Calculated properties

PBE+D3(BJ) predicts that a Bi dopant on a Te site (site 1 of 2) in trigonal ordered SnS<sub>0.5</sub>Se<sub>0.5</sub>Te in #156 (1/8 substitution) has a N(E) within ~0.4 eV of E<sub>F</sub> of 0.362 states/eV per atom. GGA-PBEsol gives pyrite CoS<sub>2</sub> a N(E) within ~0.4 eV of E<sub>F</sub> of 0.587 states/eV per atom, a spin polarisation of the electronic states near the Fermi level of 21.25 % and a highest spin moment of any atom of 0.681 μ_B. Measurements on it find an ordered moment of 0.9 μB (pyrite, for Co, 2 K). TPSS predicts that a Ge dopant on a Si site (next to 2 Pd, 5 Si, 2 Ti and 3 Zr) in monoclinic PdTiZr<sub>2</sub>Si<sub>4</sub> in #6 (Ge doping level: 25%) has a N(E) within ~0.4 eV of E<sub>F</sub> of 0.437 states/eV per atom. GGA-PBEsol predicts that an In dopant on an Al site (next to 8 Al, 2 Nb and 2 Ta) in monoclinic ordered Ta<sub>0.5</sub>Nb<sub>0.5</sub>Al<sub>3</sub> in #12 (1/36 substitution) has a N(E) within ~0.4 eV of E<sub>F</sub> of 0.176 states/eV per atom. GGA-PBEsol predicts that a neutral Al monovacancy in tetragonal BiAlNi<sub>6</sub> in #123 (32-atom supercell) has a N(E) within ~0.4 eV of E<sub>F</sub> of 0.818 states/eV per atom, a spin polarisation of the electronic states near the Fermi level of -20.81 %, a M<sub>tot</sub> per cell of 3.467 μ_B and a highest spin moment of any atom of 0.293 μ_B. GGA-PBE predicts that a N dopant on a C site (site 2 of 2) in orthorhombic ZrHf<sub>2</sub>C<sub>3</sub> in #71 (1/15 substitution) has a N(E) within ~0.4 eV of E<sub>F</sub> of 0.143 states/eV per atom. AM05 gives a Ge dopant on an As site in tetragonal Mg<sub>3</sub>Li<sub>2</sub>As<sub>2</sub>S in #123 (1/8 substitution) a N(E) within ~0.4 eV of E<sub>F</sub> of 0.217 states/eV per atom. r²SCAN+D3(BJ) gives trigonal IrRuBr<sub>6</sub> in #162 a N(E) within ~0.4 eV of E<sub>F</sub> of 0.329 states/eV per atom. GGA-PBE gives a neutral B interstitial in Nb in Im-3m (32-atom cell) a N(E) within ~0.4 eV of E<sub>F</sub> of 1.193 states/eV per atom. GGA-PBEsol gives a Sb dopant on a Ge site (site 4 of 4) in monoclinic ordered PtGe<sub>0.5</sub>Si<sub>0.5</sub> in #6 (1/8 substitution) a N(E) within ~0.4 eV of E<sub>F</sub> of 0.295 states/eV per atom. GGA-PBEsol predicts that Se substituting for N in HfZrN2 in P-6m2 (25% Se) has a N(E) within ~0.4 eV of E<sub>F</sub> of 0.422 states/eV per atom. r²SCAN predicts that a 2D slab of HfTeS<sub>2</sub> has a N(E) within ~0.4 eV of E<sub>F</sub> of 0.067 states/eV per atom. LDA predicts that a Ni dopant on a Co site in trigonal CuCo<sub>2</sub> in #164 (1/18 substitution) has a N(E) within ~0.4 eV of E<sub>F</sub> of 0.971 states/eV per atom, a spin polarisation of the electronic states near the Fermi level of -49.72 %, a M<sub>tot</sub> per cell of 26.32 μ_B and a highest spin moment of any atom of 1.513 μ_B. r²SCAN predicts that a Ga dopant on a Si site (next to 2 C) in orthorhombic Si<sub>3</sub>CGe<sub>2</sub> in #44 (ε<sub>biaxial</sub> = +1.6%, strain plane (001) in the ordered-cell basis, Ga doping level 16.7%) has a N(E) within ~0.4 eV of E<sub>F</sub> of 0.189 states/eV per atom. GGA-PBEsol gives rhombohedral GaCuTe<sub>2</sub> in #160 (remark: doubtful: the average over energy may be far from the value at the Fermi level itself, and can even change the other way) a N(E) within ~0.4 eV of E<sub>F</sub> of 0.201 states/eV per atom. GGA-PBE predicts that neutral interstitial B in rhombohedral Sb in #166 (32-atom supercell) has a N(E) within ~0.4 eV of E<sub>F</sub> of 0.342 states/eV per atom. rev-vdW-DF2 gives epsilon-FeSi-type NiSi a N(E) within ~0.4 eV of E<sub>F</sub> of 0.354 states/eV per atom. GGA-PBE gives a neutral Sr vacancy (6-fold site) in Sr3Hg2 in P4/mbm (30-atom cell) a N(E) within ~0.4 eV of E<sub>F</sub> of 0.848 states/eV per atom. vdW-DF gives TaNbC2 in R-3m a N(E) within ~0.4 eV of E<sub>F</sub> of 0.347 states/eV per atom. revTPSS predicts that tetragonal ordered Hf<sub>0.5</sub>Zr<sub>0.5</sub>NbO<sub>4</sub> in #89 has a N(E) within ~0.4 eV of E<sub>F</sub> of 0.507 states/eV per atom. GGA-PBEsol gives Mg3Ru2 in P4132 a N(E) within ~0.4 eV of E<sub>F</sub> of 0.507 states/eV per atom. WC predicts that Ni2MnAl in P4/mmm has a N(E) within ~0.4 eV of E<sub>F</sub> of 0.585 states/eV per atom, a spin polarisation of the electronic states near the Fermi level of -35.38 % and a highest spin moment of any atom of 3.198 μ_B. PBE+D3(BJ) predicts that hexagonal ZrMoS<sub>4</sub> in #187 has a N(E) within ~0.4 eV of E<sub>F</sub> of 0.188 states/eV per atom. LDA gives hexagonal Al<sub>3</sub>Ni in #187 a N(E) within ~0.4 eV of E<sub>F</sub> of 0.420 states/eV per atom. rev-vdW-DF2 predicts that Pb4C3Ge in P-4m2 (remark: doubtful) has a N(E) within ~0.4 eV of E<sub>F</sub> of 0.203 states/eV per atom. r²SCAN gives monoclinic Sn<sub>2</sub>NaAs<sub>2</sub> in #12 (remark: doubtful) a N(E) within ~0.4 eV of E<sub>F</sub> of 0.254 states/eV per atom. GGA-PBEsol gives S substituting for N (next to 2 Hf, 1 Ti and 3 Zr) in HfZr2TiN4 in P2/m (12.5% S) a N(E) within ~0.4 eV of E<sub>F</sub> of 0.338 states/eV per atom. GGA-PBE predicts that monoclinic CoSb2 in P21/c has a N(E) within ~0.4 eV of E<sub>F</sub> of 0.309 states/eV per atom. r²SCAN predicts that tetragonal ordered Sr<sub>2.5</sub>Ca<sub>0.5</sub>NbO<sub>4</sub> in #139 has a N(E) within ~0.4 eV of E<sub>F</sub> of 0.492 states/eV per atom. GGA-PBEsol gives covellite CuS in #194 a N(E) within ~0.4 eV of E<sub>F</sub> of 0.318 states/eV per atom. r²SCAN+SOC predicts that orthorhombic SnZr<sub>2</sub>Hf<sub>3</sub> in #25 has a N(E) within ~0.4 eV of E<sub>F</sub> of 0.836 states/eV per atom. LDA predicts that orthorhombic Ti<sub>3</sub>TaSi<sub>3</sub>Ge in #25 has a N(E) within ~0.4 eV of E<sub>F</sub> of 0.591 states/eV per atom.